According to DFT-PBEsol, rock-salt TaC (Fm-3m) (+3% uniaxial strain along [110]) has a room-temperature resistivity of 16.5 μΩ-cm. In experiments on unstrained TaC (Fm-3m), the resistivity is 25 μΩ cm (295 K, handbook value).
According to DFT-r2SCAN, dipalladium silicide (Pd2Si) (P4/nmm) (remark: doubtful) has a room-temperature resistivity of 20.0 μΩ-cm. Experiment gives Pd2Si (P-62m) a resistivity of 30 μΩ cm (single crystal, high-purity bulk).
According to optB88-vdW+U, CdMnTe2 (Pmm2) (remark: not the ground state) has a max. atomic spin moment m_s of 4.607 Bohr magnetons.
At the DFT-HSE06 level, HfTiCu (I4mm) shows a near-Fermi-level density of states (DOS, window half-width ≈ 0.2 eV) of 0.381 states/eV per atom, an average electron speed at the Fermi level of 4.154 10⁵ m/s, a Hill shear modulus of 59.24 GPa, a Young's modulus E in the Hill approximation of 153.1 GPa, an elastic stiffness c11 of 202.7 GPa and an elastic stiffness c12 of 75.81 GPa.
According to DFT-PBEsol, Ni2CuAl3 (Cmmm) has a near-Fermi-level density of states (DOS, window half-width ≈ 0.2 eV) of 0.272 states/eV per atom.
According to DFT-PBEsol, PbOsF6 (R-3) has an enthalpy of formation of -1.88 eV/atom.
According to DFT-r2SCAN, BaSrLi (I4mm) (remark: doubtful) has an average electron speed at the Fermi level of 2.851 10⁵ m/s.
At the DFT-PBEsol level, NaLiCa2SbP (Pm) shows a Hill shear modulus of 15.14 GPa, a Young's modulus E in the Hill approximation of 39.66 GPa, an ω_max(Γ) of the simulation cell of 341.1 cm^-1, a Poisson's ratio (Hill) of 0.310, a speed of sound (longitudinal, polycrystalline) of 4.518 km/s and a transverse sound velocity v_t of the polycrystalline aggregate of 2.373 km/s.
At the DFT-PBEsol level, CoMoCu (P4/nmm) shows a lowest optical phonon frequency at Γ (imaginary shown as negative) of 113.5 cm^-1.
According to PET-OMAD-S (machine-learned potential), Hg3PI3 (Pm) has a volume per atom of 35.3 Å³/atom.
According to PET-OMAD-S (machine-learned potential), Ta2NbWO6 (R3) has a volume per atom of 11.1 Å³/atom.
At the DFT-r2SCAN level, 4H-carborundum (P63mc) (-1% biaxial strain parallel to (11-20)) shows a theoretical band gap of 2.54 eV. Measurements on unstrained SiC (4H polytype, P63mc) find a band gap of 3.26 eV.
At the DFT-PBEsol level, In3AlN2P2 (Cm) shows a lattice parameter along the a axis of 13.82 Å, a b of 3.786 Å, a unit-cell parameter c of 6.454 Å, a mass density of 5.114 g/cm³, an average distance from each atom to its closest neighbor of 2.151 Å and a conventional unit cell angle β of 117.5 °.
At the DFT-PBEsol level, Cs5RbCl2Br4 (C2/m) shows an enthalpy of formation of -1.93 eV/atom.
According to LAK, CsK2InCl6 (R3) has a theoretical band gap of 4.58 eV.
At the DFT-PBEsol level, SrCaNBr (P-3m1) shows a Hill shear modulus of 33.23 GPa, a Young's modulus E in the Hill approximation of 83.02 GPa, an elastic stiffness c11 of 106.3 GPa, an elastic stiffness c12 of 35.76 GPa and an elastic stiffness c13 of 27.42 GPa.
At the rev-vdW-DF2 level, K2Bi2O2SSe (P4mm) shows a harmonic mean of the directional hole effective masses of 1.030 m_e.
According to DFT-r2SCAN, In2Ga3AlP6 (P3m1) has an enthalpy of formation of -0.47 eV/atom.
According to LC-ωPBE, Ga2SnSiSe2 (R3m) has a theoretical direct gap E_g,dir of 4.165 eV.
At the rSCAN level, TaMoRu3Co3 (P4mm) shows an enthalpy of formation of -0.01 eV/atom.
According to WC, NaZnCdGaO4 (I-4) (remark: doubtful: it relaxed to a cell whose proportions differ from the given one's by over 8%) has an electron effective mass of 0.20 m_e.
At the AM05 level, NbPdAl (I4mm) shows a theoretical band gap of 0.00 eV.
According to DFT-HSE06, RbLiZnS2 (I-4m2) has a theoretical direct gap E_g,dir of 3.731 eV.
According to PBEsol+DMFT, TiAuGa (F-43m) has a highest long-lived on-site d-electron moment in the paramagnetic (PM) phase of 0.000 Bohr magnetons and a largest equal-time local magnetic moment of any d shell of 1.626 Bohr magnetons.
According to DFT-r2SCAN, Ca3SnF2 (Cmcm) has a volume per atom of 22.9 Å³/atom.
According to r2SCAN-L, Sr3TiSn2O9 (P-3m1) has a harmonic mean of the directional hole effective masses of 1.140 m_e.
At the DFT-r2SCAN level, Sc6CoRu3Ni2 (I4mm) shows a mass density of 6.538 g/cm³, an average distance from each atom to its closest neighbor of 2.720 Å, a lattice parameter along the a axis of 4.502 Å, a unit-cell parameter c of 18.78 Å, an avg. distance from Ru to its 14 NNs of 2.926 Å and an avg. distance from Co to its 14 NNs of 2.921 Å.
According to rMS-RPBEl, manganese monogermanide (MnGe) (P213) has a near-Fermi-level density of states (DOS, window half-width ≈ 0.2 eV) of 0.518 states/eV per atom, a spin polarisation of the electronic states near the Fermi level of -12.52 % and a max. atomic spin moment m_s of 2.512 Bohr magnetons. When MnGe (P213) is measured, the ordered moment is 1.81 μB (B20, for Mn, neutron powder diffraction).
According to GFN1-xTB (tight binding), GaAl2BP4 (R3m) has a volume per atom of 19.4 Å³/atom.
At the RS-DDH level, Ba2LaAgF8 (I4/mmm) shows a theoretical direct gap E_g,dir of 7.897 eV.
According to DFT-HSE06, CuAl4Si (R-3m) (remark: doubtful: it includes the strain energy of another functional's geometry) has an enthalpy of formation of -0.02 eV/atom.
At the DFT-r2SCAN level, Sc3AlN4 (I4/mmm) shows a lowest optical phonon frequency at Γ (imaginary shown as negative) of -75.76 cm^-1.